- NbMnCoAl [F-43m], -1% biaxial strain in the (001) plane: PW91 V/N 13.0 Å³ per atom
- BaFeMnO$_4$ [Cmc2$_1$, orthorhombic]: PBE+U V/N 16.2 Å³ per atom
- AuIn [R-3m]: PBEsol V/N 21.5 Å³ per atom
- AuAg2Sn [Pmm2]: PET-OMAD-S (machine-learned potential) V/N 18.8 Å³ per atom
- HgCdSeTe [Pmm2]: PBE V/N 33.2 Å³ per atom
- Se$_5$TeZr$_3$ [P3m1, trigonal]: PBE+D3(BJ) V/N 24.8 Å³ per atom
- N$_5$Nb$_2$Ti$_3$ [I4/mmm, tetragonal]: PBEsol V/N 9.8 Å³ per atom
- Cu [Fm-3m], +3% uniaxial strain along [111]: PBE+rVV10L V/N 12.0 Å³ per atom [experimental value: unstrained Cu (Fm-3m): volume 11.49 Å³/atom (180 K, diffraction)]
- GaAlO3 [R3c], +0.75% biaxial strain in the (0001) plane: PET-OMat-S+D3(BJ) (machine-learned potential) V/N 9.3 Å³ per atom
- rhombohedral Sb2Se3 [R-3m]: PET-OMAD-S+D3(BJ) (machine-learned potential) V/N 24.8 Å³ per atom [experimental value: Sb2Se3 (Pnma): volume 27.09 Å³/atom (diffraction)]
- AgNb [R$\bar{3}$m, rhombohedral]: r2SCAN+rVV10 V/N 17.4 Å³ per atom
- Pt$_7$Si$_8$Ti [Pm, monoclinic]: PBEsol V/N 14.9 Å³ per atom
- beta-quartz silica, +0.8% biaxial strain in the (0001) plane: Vashishta (force field) V/N 13.4 Å³ per atom [experimental value: unstrained SiO2 (P6222): volume 13.23 Å³/atom (diffraction)]
- HfZr3Se8 [P-43m]: r2SCAN V/N 23.9 Å³ per atom
- antifluorite Mg2Ge [Fm-3m]: r2SCAN V/N 21.5 Å³ per atom
- Co$_3$Fe$_2$Ni [Cm, monoclinic]: EAM (force field) V/N 11.3 Å³ per atom
- HfSe$_4$Zr [P$\bar{4}$m2, tetragonal]: PET-OMAD-S (machine-learned potential) V/N 23.2 Å³ per atom
- corundum-type Mg4Ta2O9 [P-3c1]: PBEsol V/N 10.8 Å³ per atom [experimental value: volume 10.82 Å³/atom (diffraction)]
- Li$_2$SrTa$_2$Te$_7$ [I4/mmm, tetragonal]: PET-MAD-S 1.6 (machine-learned potential) V/N 29.0 Å³ per atom
- Sn3Si5 [Pm]: SevenNet-l3i5 (machine-learned potential) V/N 25.9 Å³ per atom
- ZnCNi3 [Pm-3m]: PBEsol V/N 10.3 Å³ per atom
- Co$_6$NbW [P$\bar{6}$m2, hexagonal]: PBE V/N 11.7 Å³ per atom
- C$_3$Hf$_2$N$_2$NbZr$_2$ [Imm2, orthorhombic], -3% biaxial strain in the (100) plane: PET-OMat-S (machine-learned potential) V/N 11.7 Å³ per atom
- KLa$_2$RbS$_4$ [C2/m, monoclinic]: PET-OMat-S+D3(BJ) (machine-learned potential) V/N 29.1 Å³ per atom
- zirconium germanate [Cmmm, orthorhombic]: LDA V/N 10.8 Å³ per atom [experimental value: ZrGeO4 (I41/a): volume 10.41 Å³/atom (diffraction)]
- Ge$_2$SiSn [P3m1, trigonal], P3m1 order with 75% unlike pairs: PBEsol V/N 24.8 Å³ per atom
- stannite-type copper cadmium tin selenide: CHGNet 0.3.0 (machine-learned potential) V/N 25.4 Å³ per atom [experimental value: volume 24.26 Å³/atom (diffraction)]
- BaBiPt [P2$_1$3, cubic]: PET-OMat-S (machine-learned potential) V/N 33.2 Å³ per atom
- MoTa$_2$W$_2$ [Fmm2, orthorhombic]: rev-vdW-DF2 V/N 16.6 Å³ per atom
- GePb [P6$_3$/mmc, hexagonal]: PET-MAD-S 1.6 (machine-learned potential) (remark: doubtful: it relaxed to a cell whose proportions differ from the given one's by over 8%) V/N 27.0 Å³ per atom
- GaIn$_3$ [Cmmm, orthorhombic], -3% biaxial strain in the (100) plane: PET-OMat-S (machine-learned potential) V/N 24.9 Å³ per atom
- Ga$_2$GeMgN$_4$ [I$\bar{4}$, tetragonal], +1.5% biaxial strain in the (001) plane: PBEsol V/N 11.7 Å³ per atom